Computed values

When unstrained CoKO2 (P4/nmm) is measured, the volume is 14.36 Å³/atom (diffraction). r²SCAN gives CoKO2 [#129] (+1% equibiaxial strain in (001)) (remark: not the ground state) a volume of 15 Å³/atom.

PET-OMat-S (machine-learned potential) gives ordered Hf0.5Ti0.5O2 [#109] a volume of 12 Å³/atom.

r²SCAN predicts that AgRh2Y3 [#123] (+0.75% equibiaxial strain in (001)) has a volume of 21 Å³/atom.

r²SCAN gives ZrWTiN2 [Cc] a density of 9.584 g/cm³, a mean distance to the nearest neighbour of 2.107 Å, a lattice constant a of 9.067 Å, a lattice constant b of 5.286 Å, a lattice constant c of 5.996 Å and a β of the conventional cell of 122.2 °.

LDA gives AlLa2Si2 [#71] an elastic Debye temperature of 360.6 K.

r²SCAN predicts that Ru2GeO [#160] has a formation energy of -0.2 eV/atom.

r²SCAN predicts that RhYH6 [#166] has a volume of 8 Å³/atom.

GGA-PBEsol predicts that Au2YMg [#225] has an elastic constant C44 of 20.88 GPa, a Poisson's ratio (Hill average) of 0.397, a longitudinal speed of sound in a polycrystal of 3.420 km/s, a transverse speed of sound in a polycrystal of 1.414 km/s and an elastic Debye temperature of 175.6 K.

HISS gives BaSrCa2P2O [I4mm] a volume of 24 Å³/atom.

GGA-PBEsol predicts that AgMn2TlTe4 [I-42m] has a formation energy of 0.0 eV/atom.

r2SCAN+D3(BJ) predicts that GaScNa2S4 [#82] has a static dielectric constant of 8.

DD-r2SCANH gives Ba2Bi2O2Te3 [C2/m] (on the lattice of Ba2Bi2O2Se3) a computed smallest direct gap of 1.847 eV.

PET-OMat-S (machine-learned potential) gives AlGaScN3 [#107] a shear modulus (Hill average) of 141.9 GPa, a Young's modulus (Hill average) of 347.4 GPa, an elastic constant C11 of 419.8 GPa, an elastic constant C12 of 40.56 GPa, an elastic constant C13 of 157.1 GPa and an elastic constant C33 of 344.9 GPa.

r²SCAN predicts that ordered Cs0.5K0.5BeBr3 [#8] (+1.5% equibiaxial strain in (100)) (remark: without LO-TO splitting) has a highest zone-center phonon frequency of 537 cm-1.

GGA-PBEsol gives InAg2BS4 [#82] (+1% equibiaxial strain in (001)) (remark: doubtful) a static dielectric constant of 11.

HSE06 gives SnHgCu2Se2Te2 [#5] a volume of 28 Å³/atom.

HSE06 gives LaScZn2 [Fm-3m] a computed band gap of 0.0 eV.

LDA+SOC gives PtRhRu4 [#187] a density of states within about 0.2 eV of the Fermi level of 1.014 states/eV per atom.

HSE06 predicts that NbLu6O12 [#148] has a volume of 13 Å³/atom.

r²SCAN predicts that W5Ta [#65] (under uniaxial strain of -2.4% in the [001] direction) has a lowest optical phonon at the zone centre (negative if imaginary) of 148.4 cm⁻¹.

PET-OMat-S (machine-learned potential) predicts that Au2BaSiSe2Te2 [#5] (constrained to the BaAg2SiSe2Te2 lattice) (remark: without LO-TO splitting) has a highest zone-center phonon frequency of 377 cm-1.

r²SCAN predicts that ordered Sn0.2Si0.8 [#12] has a transverse speed of sound in a polycrystal of 4.085 km/s and an elastic Debye temperature of 475.6 K.

r²SCAN gives ordered Sn0.5Si0.375Ge0.125 [#8] a density of 4.763 g/cm³, a mean distance to the nearest neighbour of 2.500 Å, a lattice constant a of 15.87 Å, a lattice constant b of 4.253 Å, a lattice constant c of 7.364 Å and a β of the conventional cell of 117.6 °.

HSE06+D3(BJ) predicts that WMoSe3Te [P3m1] has a computed band gap of 0.8 eV.

HSE06 gives L12 Ru3Nb (-0.8% equibiaxial strain in (111)) (remark: without LO-TO splitting) a highest zone-center phonon frequency of 214 cm-1.

GAM gives Ru5TaSi4 [#123] (-0.75% equibiaxial strain in (110)) a volume of 13 Å³/atom.

MS-PBEl predicts that ZrSc2Ba3S7O2 [#12] (remark: doubtful: it includes the strain energy of another functional's geometry) has a formation energy of -2.1 eV/atom.

HISS gives Rh2Cu [#164] (constrained to the IrRh2 lattice) a density of states within about 0.2 eV of the Fermi level of 0.664 states/eV per atom and a mean Fermi velocity of 5.567 10⁵ m/s.

HSE06+D3 gives ZnPb2I6 [#162] (constrained to the Pb2CdI6 lattice) a computed band gap of 3.0 eV.

GGA-PBEsol predicts that TiPtSi [F-43m] has a lowest optical phonon at the zone centre (negative if imaginary) of 257.2 cm⁻¹, a mean lattice thermal conductivity at 300 K of 31.19 W/(m K) and a mean lattice thermal conductivity at 300 K with a single isotope of each element of 32.69 W/(m K).

rVV10 predicts that In3TlH4Te4 [#1] has a formation energy of -0.1 eV/atom.

WC predicts that Zn3Mo [#25] has a computed band gap of 0.0 eV.